As measured, CdS (phase not stated) has an ionisation energy of 6.7 eV (single crystal, (110) face, 1x1 surface). With PBE0@PBE, we obtain for the (110) surface of zinc-blende cadmium sulfide (18.8 Å thin film) an ionization energy of 7.02 eV.

With EAM (force field), we obtain for NiPd₃ [C2/c] an atomic volume of 14.0 Å^3/atom.

Experimentally, GaN (P63mc) has an electron affinity of 4.1 eV (n-type). Calculations on the (110) surface of cubic gallium nitride (4.8 Å thin film) with LAK yield an electron affinity of 4.28 eV.

Calculations on a neutral missing aluminum atom (next to 4 As) in Al₃As₂Sb [I4̄m2] (54-atom host supercell) with revTPSS (remark: doubtful: the moment doesn't fit the electron count, so bands are partly filled on this k-mesh) yield a total magnetic moment per cell of 1.25 μB and a largest local spin magnetic moment μ_spin of 0.114 μB.

With PBE, we obtain for Si₂GeO₆ [C2] a mean bond length at the Si site for 4-fold coordination of 1.633 Å and a mean bond length at the Ge site for 4-fold coordination of 1.753 Å.

With PBE, we obtain for a substitutional calcium impurity at the scandium site in AlScSb₂ [R3m] (1 in every 7 substituted) a cell parameter a of 4.449 Å, a lattice parameter c of 23.47 Å, an average nearest-neighbor distance at the 4-coordinate dopant site of 3.099 Å and a change in cell volume per atom of 1.053 %.

Calculations on the (110) surface of L10 PdNi [P4/mmm] (7.5 Å film) with RPBE yield a surface formation energy of 1.47 J/m².

With optB86b-vdW, we obtain for the (110) surface of AlCuCo [F4̄3m] (7.7 Å thin film) (remark: doubtful: it includes the strain energy of another functional's geometry) a surface formation energy of 1.00 J/m².

With PBE, we obtain for a (0001) slab of MnNb₂ (roughly 11 Å in thickness, a {111} face of the cubic parent, outermost niobium substituted with tantalum) an electronic density of states near the Fermi level (within about 0.2 eV) of 1.008 states/eV per atom.

Calculations on a neutral native phosphorus interstitial in Na₂PS₃ [C2/m] (36-atom host supercell) with PBEsol yield a total magnetic moment per cell of 1 μB and a largest local spin magnetic moment μ_spin of 0.283 μB.

Calculations on the (112̄0) surface of Zn₂MgTe₃ [P3m1] (4.4 Å thin film) with LDA yield an ionization energy of 5.80 eV.

With PBEsol, we obtain for Ge substituting for Si in Ti5Si3 [P63/mcm] (1 in 12) an electronic density of states near the Fermi level (within about 0.4 eV) of 0.690 states/eV per atom.

When TiO2 (anatase, I41/amd) is measured, the ionisation energy is 7.3 eV (valence band maximum relative to vacuum). Calculations on the (110) surface of anatase (titanium dioxide) (5.3 Å thin film) with PBEsol yield an ionization energy of 7.26 eV.

With PBEsol, we obtain for the (112̄0) surface of MgCdSSe [R3m] (4.2 Å thin film) an average nearest-neighbour interatomic distance of 2.430 Å, a distance between the top and bottom atomic planes of the slab of 2.717 Å and a minimum distance between any two atoms of 2.369 Å.

Calculations on Sn₁₄GeC [F4̄3m] with r2SCAN+rVV10 yield an electronic density of states near the Fermi level (within about 0.4 eV) of 0.209 states/eV per atom and a mixing enthalpy with respect to P4̄3m Sn₇Ge and P4̄3m Sn₇C of 13.03 meV/atom.

Calculations on the (112̄0) surface of PbTaS₂ [P6₃/mmc] (8.4 Å thin film) with PBE yield a surface formation energy of 1.04 J/m².

Calculations on the (010) surface of cotunnite-type calcium hydride [Pnma] (7.1 Å thin film) with PBEsol (remark: doubtful: it includes the strain energy of another functional's geometry) yield a surface formation energy of 0.73 J/m².

Calculations on a substitutional bromine impurity at the tellurium site in a sheet of hafnium silicon telluride (at an equibiaxial in-plane strain of +0.5%, 1 of every 8 replaced) with PBEsol (remark: doubtful) yield an energy of substitution of -0.53 eV.

Calculations on the (0001) surface of hexagonal Gd2O3 [P-3m1] (11.9 Å film) with PBE yield an average nearest-neighbour interatomic distance of 2.327 Å, a distance between the top and bottom atomic planes of the slab of 10.24 Å and a minimum distance between any two atoms of 2.252 Å.

With WC, we obtain for Tl₃SbS₄ [I4̄3m] a direction-averaged hole mass mh (harmonic mean) of 0.707 m0.

Calculations on the (010) surface of CuCoSi₂ [Pmc2₁] (5.6 Å thin film) with PBEsol yield a work function φ of 4.15 eV.

In experiments on LiInS2 (Pna21), the volume is 22.43 Å³/atom (diffraction). With PBEsol, we obtain for lithium thioindate [R3m] an atomic volume of 20.4 Å^3/atom.

Calculations on a nanosheet of Sc₃BiSe₂Te₃S with MACE-MPA-0 (machine-learned potential) yield a formation energy from the elements of -1.19 eV atom⁻¹.

As measured, Nb2O5 (C2/c) has a volume of 11.91 Å³/atom (diffraction). With SevenNet-0+D3(BJ) (machine-learned potential), we obtain for niobium pentoxide [Pmmn] an atomic volume of 14.5 Å^3/atom.

Calculations on Al₂Ga₃Sb₅ [Cm] with PBEsol yield a cell parameter a of 7.514 Å, a b-axis length of 4.341 Å and a lattice parameter c of 17.87 Å.

Calculations on a nanosheet of SrBa₃F₄I₄ with PBE0@PBE yield a calculated electronic band gap of 6.06 eV.

Calculations on the (010) surface of NaCoF4 [Cmmm] (7.1 Å film) with PBEsol yield a largest local spin magnetic moment μ_spin of 2.953 μB.

Calculations on a substitutional scandium impurity at the molybdenum site (site 2 of 4) in Mo₄S₃Se₅ [P3m1] (1 in every 12 substituted) with PBEsol (remark: doubtful) yield a total magnetic moment per cell of 0.169 μB and a largest local spin magnetic moment μ_spin of 0.066 μB.

As measured, SbSeI (Pnma) has a formation enthalpy of -22.3 kcal/mol (vapour pressure measurement). Calculations on antimony selenoiodide [Pnma] with PBE+D3 yield a formation energy from the elements of -0.53 eV atom⁻¹.

In experiments on undoped SiO2 (amorphous, fused silica), the band gap is 9.0 eV (298 K). Calculations on a neutral Li interstitial in SiO2 [P6322] (36-atom cell) with HSE06 yield a calculated maximum bandgap in the neighbourhood of the Fermi energy of 6.670 eV and a calculated ε(lowest unoccupied) − ε(highest occupied) of 0.000 eV.

Calculations on a substitutional nickel impurity at the copper site in cuprite (cuprous oxide) (1 in every 16 substituted) with AM05 (remark: doubtful: it includes the strain energy of another functional's geometry) yield an energy of substitution of 0.62 eV.

With r2SCAN, we obtain for a neutral missing aluminum atom in AlGaO₃ [R32] (40-atom host supercell) a total magnetic moment per cell of 3 μB and a largest local spin magnetic moment μ_spin of 0.531 μB.